Calculated properties

When orthorhombic TaNiSi2 in Cmcm, #63 is calculated with r²SCAN+rVV10, the N(E) within ~0.2 eV of EF is 0.439 states/eV per atom. We ran DFT (r2SCAN) on Pt2Si in P-62m (+3.38% shear strain between [0001] and [1-100]) and found that its N(E) within ~0.2 eV of EF is 0.199 states/eV per atom, its ΔE vs. the undeformed cell is 4.947 meV/atom and its shear stress is 3.191 GPa. When B2 VRu (uniaxial [111] strain of +1.2%) is calculated with DFT (LDA), the N(E) within ~0.2 eV of EF is 1.605 states/eV per atom, the average Fermi velocity is 3.104 10⁵ m/s, the ΔE vs. the undeformed cell is 1.615 meV/atom and the uniaxial normal stress (compression negative) is 3.271 GPa. We ran hybrid DFT (HSE06) on trigonal Pd2Zn3 in P-3m1, #164 (+3% isotropic strain within the (0001) plane) and found that its N(E) within ~0.2 eV of EF is 0.267 states/eV per atom. When Sn4Ga2S in C2/m is calculated with DFT (r2SCAN), the N(E) within ~0.2 eV of EF is 0.431 states/eV per atom. We ran DFT (LDA) on orthorhombic Pt3Ag5 in Cmmm, #65 and found that its N(E) within ~0.2 eV of EF is 0.479 states/eV per atom. When rhombohedral ScPd2Ga4 in R-3m, #166 is calculated with hybrid DFT (HSE06), the N(E) within ~0.2 eV of EF is 0.270 states/eV per atom, the G_Hill is 34.90 GPa, the Hill-averaged Young's modulus is 94.55 GPa, the elastic tensor component C11 is 178.7 GPa, the elastic tensor component C12 is 93.90 GPa and the elastic tensor component C13 is 70.37 GPa. We ran optB88-vdW on B2 PdAl in Pm-3m, #221 (+0.8% isotropic strain within the (001) plane) and found that its N(E) within ~0.2 eV of EF is 0.322 states/eV per atom and its average Fermi velocity is 10.46 10⁵ m/s. We ran LDA (VWN) on B19 TiAu (uniaxial [010] strain of -0.75%) and found that its N(E) within ~0.2 eV of EF is 1.224 states/eV per atom, its average Fermi velocity is 2.613 10⁵ m/s, its degree of spin polarisation around EF is 2.08 % and its highest spin magnetic moment among all atomic sites is 0.335 μB. Measurements on TiAu (Pmma) find an ordered moment of 0.15 μB (for Ti, at 2 K, by neutron diffraction, on a polycrystal). When hexagonal Pt2Si3 in P6_3/mmc, #194 (uniaxial [11-20] strain of +0.5%) is calculated with OFR2, the N(E) within ~0.2 eV of EF is 0.286 states/eV per atom. We ran TM on orthorhombic AlMo5 in Cmmm, #65 (+1.5% isotropic strain within the (010) plane) and found that its N(E) within ~0.2 eV of EF is 0.838 states/eV per atom. When tetragonal MnCu3Zn4 in P4/mmm, #123 (-0.75% isotropic strain within the (100) plane) is calculated with DFT (r2SCAN), the N(E) within ~0.2 eV of EF is 0.302 states/eV per atom, the degree of spin polarisation around EF is -15.37 % and the highest spin magnetic moment among all atomic sites is 3.753 μB. We ran DFT (r2SCAN) on tetragonal Mg4As2N in I4/mmm, #139 and found that its N(E) within ~0.2 eV of EF is 0.481 states/eV per atom, its G_Hill is 35.00 GPa, its Hill-averaged Young's modulus is 91.84 GPa, its elastic tensor component C11 is 133.2 GPa, its elastic tensor component C12 is 53.44 GPa and its elastic tensor component C13 is 51.64 GPa. When orthorhombic MgHg2SeTe2 in Immm, #71 (keeping the MgCd2SeTe2 lattice) is calculated with DFT-PBEsol, the N(E) within ~0.2 eV of EF is 0.439 states/eV per atom. When ScTe in P63/mmc (+1% biaxial strain in the (0001) plane) is calculated with DFT (r2SCAN), the N(E) within ~0.2 eV of EF is 0.600 states/eV per atom, the ΔE vs. the undeformed cell is 1.358 meV/atom and the average in-plane stress (tensile positive) is 0.865 GPa. When orthorhombic tungsten mononitride (WN) in Pnma, #62 is calculated with mBEEF, the N(E) within ~0.2 eV of EF is 0.409 states/eV per atom.